Calculated properties

Sc2Ag3 (I4/mmm) was studied in LDA, where its volume equals 18.0 Å³ per atom.
Within PBEsol, TiTa2C2 (C2/c) is found to have a volume of 12.5 Å³ per atom.
Within PET-OMat-S (machine-learned potential), Sc2IrAg (Fm-3m) is found to have a volume of 18.3 Å³ per atom.
Li2RaGeSe4 (I-42m) was studied in r2SCAN, where its volume equals 26.9 Å³ per atom.
Within PET-OMat-S (machine-learned potential), Zr2ZnSi (Amm2) is found to have a volume of 18.6 Å³ per atom.
Hf3Ag (Pm-3n) was studied in PET-OMAD-S (machine-learned potential), where its volume equals 20.1 Å³ per atom.
Within MEAM (force field), Ag4Cu (P4/nmm) is found to have a volume of 15.8 Å³ per atom.
Ba2LaN2 (C2/m) was studied in rev-vdW-DF2, where its volume equals 26.8 Å³ per atom.
NaGeF2Br (P21/m) was studied in PET-MAD-S 1.6 (machine-learned potential), where its volume equals 19.3 Å³ per atom.
Within r2SCAN, MgCN2 (F222) is found to have a volume of 13.9 Å³ per atom.
Within r2SCAN, FeCo8 (C2/m) is found to have a volume of 10.9 Å³ per atom.
Within r2SCAN, Sn3AsTe2 (I4/mmm) is found to have a volume of 29.3 Å³ per atom.
Zr2GaN (R-3m) was studied in PET-OMat-S (machine-learned potential), where its volume equals 16.2 Å³ per atom.
CaPdGa2Ge (I4mm) was studied in PBEsol, where its volume equals 19.0 Å³ per atom.
thortveitite-type Er2Si2O7 was studied in rigid-ion Morse (force field), where its volume equals 13.0 Å³ per atom. In experiments on Er2Si2O7 (P21/c), the volume is 12.69 Å³/atom (diffraction).
WMo2S4Te2 (Cm) was studied in PET-OMat-S+D3(BJ) (machine-learned potential), where its volume equals 19.7 Å³ per atom.